Simulation summary

Within PBE+D3(BJ), GaBP2 (P3m1) is found to have a volume of 15.8 Å³/atom.
Within MACE-MPA-0 (machine-learned potential), Au2ZnSnSe4 (gold zinc tin selenide) (I-42m) is found to have a formation energy of -0.25 eV/atom.
Within PBE+D3, Zn3SeTe2 (P3m1) is found to have a hole mass (harmonic mean over directions) of 0.178 m_e, a shear modulus (Hill average) of 23.53 GPa, a Young's modulus (Hill average) of 61.26 GPa, an elastic constant C11 of 88.38 GPa and an elastic constant C12 of 33.87 GPa.
Within PET-MAD-S 1.6 (machine-learned potential), AgCuGa2Se4 (I-4) (+1% biaxial strain in the (001) plane) is found to have an energy relative to the unstrained cell of 0.875 meV/atom and a mean in-plane stress, positive in tension of 0.602 GPa.
intermetallic PdCo5 (P-6m2) was studied in LDA (VWN), where its net magnetic moment equals 1.42 μB/atom.
ordered Zr0.75Hf0.25O2 (Amm2) was studied in PBEsol (remark: doubtful), where its hole mass (harmonic mean over directions) equals 1.616 m_e.
Within PBE, InN (indium nitride) (remark: doubtful) is found to have an elastic constant C44 of 45.33 GPa, a Poisson's ratio (Hill average) of 0.315, a Vickers hardness (empirical estimate) of 7.763 GPa, a longitudinal speed of sound in a polycrystal of 5.353 km/s, a transverse speed of sound in a polycrystal of 2.782 km/s and an elastic Debye temperature of 367.1 K. In the lab, it shows a Vickers hardness of 11.2 GPa and a Debye temperature of 660 K (wurtzite, calorimetric, calorimetry). In the lab, InN (P63mc) shows a C44 of 55 GPa (film, grazing-incidence inelastic x-ray scattering).
Within PBE, rock-salt TiN (Fm-3m) (+1.5% uniaxial strain along [001]) is found to have a volume of 9.7 Å³/atom. Measurements on unstrained TiN (Fm-3m) find a volume of 9.49 Å³/atom (diffraction).
Na2GaAlO4 (sodium gallium aluminum oxide) (P-3m1) was studied in r²SCAN (remark: doubtful: it includes the strain energy of another functional's geometry), where its formation energy equals -2.05 eV/atom.
InAg3O2 (indium silver oxide) (Pmma) was studied in PBE, where its bulk modulus equals 46 GPa.
Within LDA, Ti3C2 MXene (P63/mmc) is found to have a density of states within about 0.2 eV of the Fermi level of 0.378 states/eV per atom.
Within r²SCAN, KLaZr2O6 (potassium lanthanum zirconium oxide) (Pmm2) (remark: doubtful) is found to have a mean electron effective mass of 0.71 m_e.
Within LAK, HfSi2C3 (P3m1) is found to have a formation energy of 0.16 eV/atom.
Within LDA (VWN), intermetallic MnPtNi2 (P2/m) is found to have a net magnetic moment of 1.25 μB/atom.
Within PBEsol, MgLaLuO4 (I4mm) (at 1.5 GPa) is found to have a change in volume of -0.959 %.
InAs (indium arsenide) (Pmmn) was studied in LDA (remark: doubtful: it includes the strain energy of another functional's geometry), where its energy relative to the zinc blende structure equals 198.4 meV/atom.
intermetallic Au7Ag (Pmmm) ([001] axis strained uniaxially by +0.75%) was studied in PBE+D3(BJ)+SOC, where its volume equals 17.1 Å³/atom.
MoRuN2 (molybdenum ruthenium nitride) (P3m1) (at 10 GPa) was studied in optB88-vdW, where its density of states within about 0.2 eV of the Fermi level equals 0.633 states/eV per atom.
Pt2Pd2GeSi3 (Pm) (-2.25% uniaxial strain along [010]) was studied in PBEsol, where its volume equals 15.0 Å³/atom.
Within LDA, Sr2ZnWO6 (strontium zinc tungsten oxide) (P21/c) is found to have a theoretical smallest direct gap of 3.067 eV.
Within MACE-MPA-0 (machine-learned potential), PtPd2Ni3Si3 (platinum palladium nickel silicide) (Amm2) is found to have a lowest optical phonon at the zone centre (negative if imaginary) of 75.60 cm⁻¹.
MgZn2S3 (magnesium zinc sulfide) (P3m1) (+1% (0001) biaxial strain) was studied in PBE0, where its theoretical smallest direct gap equals 4.395 eV.
Within HSE06@PBE, Ge2As2Te5 (P-3m1) (+2% biaxial strain in the (0001) plane) (remark: doubtful: the step to a band edge, which was taken from another method's bands, may not hold here) is found to have a theoretical band gap of 0.39 eV.
Within RPBE, ZrWMo2Si4 (Pmm2) is found to have a density of states within about 0.2 eV of the Fermi level of 0.501 states/eV per atom.
intermetallic AuSn3 (P4/mmm) was studied in optB88-vdW (remark: doubtful), where its density of states within about 0.2 eV of the Fermi level equals 0.582 states/eV per atom and its mean Fermi velocity equals 7.954 10⁵ m/s.
Within PBEsol, ordered Mg0.5Zn0.5O (P3m1) (P3m1 atomic arrangement with 50% mixed pairs) is found to have a lattice constant a of 3.265 Å, a lattice constant c of 15.37 Å, a density of 4.273 g/cm³ and a mean distance to the nearest neighbour of 1.971 Å.
BaSrTi2O6 (P4mm) (-1.5% biaxial strain in the (001) plane) was studied in optB88-vdW, where its theoretical band gap equals 1.81 eV. Measurements on BaSrTi2O6 (alloy, Pm-3m) find a band gap of 3.46 eV (film, optical absorption edge).
Within r²SCAN, an isolated sheet of GeSe (isotropic in-plane strain of +3%) is found to have a mean electron effective mass of 0.23 m_e.
cubic perovskite NbKO3 (+1.5% (001) biaxial strain) was studied in PET-OMAD-S (machine-learned potential), where its energy relative to the unstrained cell equals 7.471 meV/atom and its mean in-plane stress, positive in tension equals 6.069 GPa.
CaZn3O4 (calcium zinc oxide) (R3m) was studied in PBE, where its volume equals 13.8 Å³/atom.
InBa2SbSe5 (Cmc21) ([001] axis strained uniaxially by +2.25%) was studied in PBE+D3(BJ), where its theoretical band gap equals 0.86 eV. Measurements on unstrained InBa2SbSe5 (Cmc21) find a band gap of 1.92 eV (powder).
HfTiNbN3 (hafnium titanium niobium nitride) (P3m1) (-2.4% (0001) biaxial strain) was studied in r²SCAN, where its density of states within about 0.2 eV of the Fermi level equals 0.383 states/eV per atom.